Simulation summary

Formula & Symmetry & Case & Theory & Formation energy [eV/atom] & experiment \\
\hline
Ga$_{6}$Ce & P4/nbm & - & r2SCAN & -0.37 & - \\
VTi$_{4}$N$_{5}$ & I4/mmm & spin-restricted & r2SCAN & -1.78 & - \\
AlNa$_{2}$F$_{5}$ & P4/mmm & - & r2SCAN+rVV10 & -3.40 & - \\
FePO$_{4}$ (iron(III) phosphate) & Cc & - & PBE & -1.83 & FePO4 (heterosite, Pnma): formation enthalpy -299.6 kcal/mol \\
FeCl$_{2}$F & C2/c & - & r2SCAN+U & -1.49 & - \\
Pb$_{5}$Ge$_{3}$O$_{11}$ (PGO) & P$\bar{6}$ & - & r2SCAN & -1.56 & - \\
Mg$_{2}$P$_{2}$O$_{7}$·3H$_{2}$O & P1 & - & r2SCAN & -1.96 & - \\
TaHfGaO$_{6}$ & P312 & - & r2SCAN+rVV10 & -3.00 & - \\
Ta$_{3}$As$_{2}$Te$_{2}$ & R3m & - & r2SCAN & -0.51 & - \\
K$_{2}$PdF$_{6}$ (potassium hexafluoropalladate(IV)) & P$\bar{3}$m1 & - & r2SCAN & -2.33 & formation enthalpy -2040 kJ/mol (at 298 K, by solution calorimetry) \\
MnSr$_{2}$O$_{4}$ & I4/mmm & - & r2SCAN+rVV10 & -2.85 & - \\
YMnO$_{3}$ (YMO) & Cc & - & r2SCAN+U+rVV10 & -2.98 & - \\
NiLa$_{2}$KO$_{5}$ & P2$_{1}$/c & - & r2SCAN+U & -2.64 & - \\
Pt$_{3}$Nb & P6$_{3}$/mmc & - & PBE & -0.65 & - \\
V$_{2}$CaO$_{5}$ & Cmcm & - & r2SCAN+U+rVV10 & -2.72 & - \\
NbHf$_{2}$O$_{5}$N & Pc & - & HSE06 & -2.95 & - \\